DFT results

HSE06@PBE gives Ga3P2As (#156) (uniaxially strained by +0.75% along [0001]) a calculated bandgap energy of 1.99 eV. GGA-PBE gives a 2D sheet of GeSc2STe3 (remark: doubtful) an electron affinity χ of 4.93 eV. LDA predicts that arsenic(III) sulfide (#2) (-2.25% strain along [100], no Poisson relaxation) has an electron effective mass m* of 0.57 m_0. r²SCAN predicts that Cs2LiInCl6 (#166) (+1.6% (0001) biaxial strain, out-of-plane dimension fixed) has a nearest-neighbor distance averaged over all atoms of 2.782 Å, a smallest first-neighbour distance of indium of 2.529 Å and a longest center-to-vertex distance in the In coordination polyhedron of 2.541 Å. MACE-MPA-0 (machine-learned potential) predicts that CoAl7 (#47) has a G_Hill of 30.11 GPa and a Young's modulus (Voigt–Reuss–Hill average) of 81.84 GPa. SevenNet-0 (machine-learned potential) gives Sc2CO (#187) an atomic volume of 14.5 Å³/atom. GGA-PBE predicts that SrCuN (#194) has a ΔE_f of -0.06 eV/atom. GGA-PBE gives RbCaBr2I (#51) a ΔE_f of -1.90 eV/atom. r²SCAN predicts that CaCrMnO4 (#31) has a magnetization M of 0.00 Bohr magnetons per atom. MACE-MPA-0 (machine-learned potential) gives BaLaCo2O6 (P4/mmm) (+2% biaxial strain in the (001) plane, other dimensions held) a total energy per atom referenced to zero strain of 7.847 meV atom⁻¹ and an avg. in-plane stress (+ = tension) of 4.962 GPa. r²SCAN gives cesium manganese iodide (#194) (ε_biax = -2.4% in the (0001) plane) a lattice parameter a of 8.085 Å, a length of lattice vector c of 6.997 Å, a density of 4.767 g/cm^3, a nearest-neighbor distance averaged over all atoms of 3.127 Å, a smallest first-neighbour distance of cesium of 4.043 Å and a longest center-to-vertex distance in the Cs coordination polyhedron of 4.219 Å. Experiment gives unstrained CsMnI3 (P63/mmc) a = 8.19, c = 6.958 Å (diffraction). GGA-PBE predicts that ZrHf2Nb2N5 (R3m) has an atomic volume of 11.4 Å³/atom. GGA-PBE gives Ir5CoAl6 (#65) (uniaxially strained by -2% along [100]) a lattice parameter a of 4.157 Å, a b lattice parameter of 12.76 Å, a length of lattice vector c of 6.025 Å, a density of 12.28 g/cm^3, a nearest-neighbor distance averaged over all atoms of 2.556 Å and a smallest first-neighbour distance of cobalt of 2.536 Å. LDA gives klockmannite copper monoselenide (ε_biax = -2.4% in the (0001) plane) a strain component in the direction normal to (0001) of 1.165 %. GGA-PBE predicts that NbMoCN (P3m1) (remark: without LO-TO splitting) has a highest phonon wavenumber at q = 0 (without LO–TO splitting) of 683 cm^-1. LDA gives wurtzite cadmium selenide (#186) (uniaxially strained by +0.5% along [0001]) an atomic volume of 27.0 Å³/atom. When unstrained CdSe (P63mc) is measured, the volume is 28.05 Å³/atom (diffraction). GGA-PBEsol gives NbHfCSn (#160) (under 1 GPa pressure) a density of states within about 0.2 eV of the Fermi energy of 0.525 states/eV per atom and a mean Fermi speed of 2.786 10⁵ m/s. MACE-MPA-0 (machine-learned potential) predicts that LiGdOS (#129) (ε_biax = +0.5% in the (001) plane) has a total energy per atom referenced to zero strain of 0.444 meV atom⁻¹ and an avg. in-plane stress (+ = tension) of 0.866 GPa. MACE-MPA-0 (machine-learned potential) predicts that TaWC (#12) (ε_biax = -3.6% in the (001) plane) has an atomic volume of 12.7 Å³/atom. GGA-PBEsol gives a 2D sheet of Zr3GeSSe7 a nearest-neighbor distance averaged over all atoms of 2.555 Å, a thickness between the outermost atoms of 3.501 Å, a lattice parameter a of 3.655 Å, a b lattice parameter of 12.92 Å and a ⟨d⟩ from the Zr site to its 6 NNs of 2.660 Å. PET-OMAD-S (machine-learned potential) predicts that BaCd2P2 (#164) has a ΔE_f of -0.60 eV/atom. PBEsol+D3 predicts that Mg3PbF8 (Pm-3m) has an atomic volume of 11.9 Å³/atom. GGA-PBEsol predicts that PtPdSi (#216) has a density of states within about 0.4 eV of the Fermi energy of 0.414 states/eV per atom. SevenNet-l3i5 (machine-learned potential) gives WHfCN (#123) a stiffness matrix element C44 of 48.45 GPa, a ν (Hill average) of 0.353, a v_L (polycrystal) of 5.263 km/s, a shear sound speed (polycrystalline) of 2.506 km/s and a θ_D from the mean sound velocity of 372.7 K.